First-principles data

## MoO₃-II, shear strain of +4.5% between the [100] and [010] directions
EV93 results
median energy of optical transitions: 5.408 eV

## Heusler Co₂FeGe in Fm3̄m
LDA results
magnetization M: 1.29 μB/atom
measured: saturation moment per atom 1.39 μB (at 4.2 or 5 K)

## monoclinic Bi₃S₃ScTe₃ in Pm
rev-vdW-DF2 results
E_form: -0.69 eV per atom

## hexagonal Al₂BaFe₂O₇ in P6₃/m, at 4.5 GPa
GGA-PBEsol results
magnetization M: 0.83 μB/atom

## orthorhombic Cu₂O₃Sr in Pmmn, ε_biax = +0.8% in the (010) plane
LDA results
cell volume per atom: 12.8 A^3/atom

## rhombohedral C₃Ti₂V₂ in R3m
GGA-PBEsol results
N(E) within ~0.2 eV of E_F: 0.491 states/eV per atom

## rhombohedral BiCsSe₂ in R3̄m
SCAN+rVV10 results
cell volume per atom: 33.7 A^3/atom

## C6I6 in P21/c
HSE06+D3 results
a: 8.964 angstrom
b: 4.472 angstrom
cell length c: 18.02 angstrom
density: 4.272 g/cm³
⟨d_NN⟩: 1.746 angstrom
β angle of the conventional unit cell: 116.2 deg
measured: a = 8.87, b = 4.29 Å (on the paper's own axes)